First-principles data

[HSE12] AlGaCdSSe₃ (P1): theoretical band gap E_g = 3.29 eV
[HSE06] Hf2Pb (Cmcm), on the lattice of Ti2Pb (remark: doubtful: it relaxed to a cell whose proportions differ from the given one's by over 8%): theoretical band gap E_g = 0.00 eV
[r2SCAN0] Si₇C (I4̄2m): theoretical band gap E_g = 1.72 eV
[PBEsol+DMFT] Fe3CoPd2 (P4/mmm): theoretical band gap E_g = 0.00 eV
[DSH] AlPTeSe₃ (P1): theoretical band gap E_g = 1.97 eV
[M06-SX] α-cadmium sulphate, 8 GPa: theoretical band gap E_g = 6.33 eV
[LDA (VWN)+SOC] L12 AlPt₃, -1.5% [111] uniaxial strain: theoretical band gap E_g = 0.00 eV
[HSE06] Zr2Mo3Al (R-3m), on the lattice of Zr2V3Al: theoretical band gap E_g = 0.00 eV
[WC] Al3InSe4 (Pm-3m): theoretical band gap E_g = 0.00 eV
[WC] rock-salt ZnTe (Fm-3m): theoretical band gap E_g = 0.00 eV; vs expt.: ZnTe (F-43m): band gap 2.39 eV (2 K)
[HSE06] L12 Pd₃Ti, (001) biaxial strain, ε = -1%: theoretical band gap E_g = 0.00 eV
[LDA] AlMoTi₂ (Fm3̄m): theoretical band gap E_g = 0.00 eV
[DD-RSH-CAM+SOC] Pb₂ScLiO₆ (R3), +1.6% [112̄0] uniaxial strain: theoretical band gap E_g = 2.82 eV
[LMBJ] ordered K₀.₅Na₀.₅TaO₃ (Fm3̄m), (001) biaxial strain, ε = -4.5%: theoretical band gap E_g = 4.07 eV
[HSE06] IrNbTaTi (F4̄3m), (001) biaxial strain, ε = -1%: theoretical band gap E_g = 0.00 eV
[B1WC] zirconium trisulfide (P2₁/m), (001) biaxial strain, ε = -2.4%: theoretical band gap E_g = 1.67 eV; vs expt.: unstrained ZrS3 (ZrSe3 type, P21/m): optical gap 2.2 eV (optical absorption)
[TM] ZnPt₂Sc₃ (P4/mmm): theoretical band gap E_g = 0.00 eV
[r²SCAN] In₂BNP₂ (Cm), -2.25% [001] uniaxial strain (remark: doubtful: the gap is so narrow that the bands may be crossed or inverted): theoretical band gap E_g = 0.12 eV
[HSE06] Sn₃Ir₃Ru₃InMg₂ (Imm2): theoretical band gap E_g = 0.00 eV
[DD-r2SCANH] rubidium azide (P4/mmm), at the lattice parameters of KN₃: theoretical band gap E_g = 7.08 eV
[HSE06] AgZr₃ (Pm3̄n), at the lattice parameters of Zr₃Zn: theoretical band gap E_g = 0.00 eV
[PBEsol] ordered Mg₀.₅Cd₀.₅B₂C₂ (P2/m): theoretical band gap E_g = 0.72 eV
[vdW-DF3-opt2] tristrontium aluminate (I4/mmm), 6 GPa: theoretical band gap E_g = 2.24 eV; vs expt.: Sr3Al2O6 (Pa-3) at ambient pressure: band gap 6.3 eV
[mBJ] CdHgS2 (P-4m2): theoretical band gap E_g = 1.53 eV
[evGW0@r2SCAN] TlLi₂AsI₆ (R3̄), +2% [0001] uniaxial strain: theoretical band gap E_g = 3.32 eV
[HISS] Ru₆MoTi (P4/mmm): theoretical band gap E_g = 0.00 eV
[r2SCAN-L] TiNb₂Mg (P4/mmm), at the lattice parameters of MgZr₂Ti: theoretical band gap E_g = 0.00 eV
[AM05] TiSiC2 (Cm): theoretical band gap E_g = 1.00 eV
[HSE06] zinc-blende indium antimonide, (001) biaxial strain, ε = +3%: theoretical band gap E_g = 0.00 eV; vs expt.: unstrained InSb (zincblende, F-43m): band gap 0.18 eV (298 K)
[PBEsol+DMFT] RuTi₂Si₂ (Immm), (001) biaxial strain, ε = -0.8%: theoretical band gap E_g = 0.00 eV
[r²SCAN] WTi₃C₃N (R3m): theoretical band gap E_g = 0.00 eV
[HISS] Ru₂MnAs (Fm3̄m): theoretical band gap E_g = 0.00 eV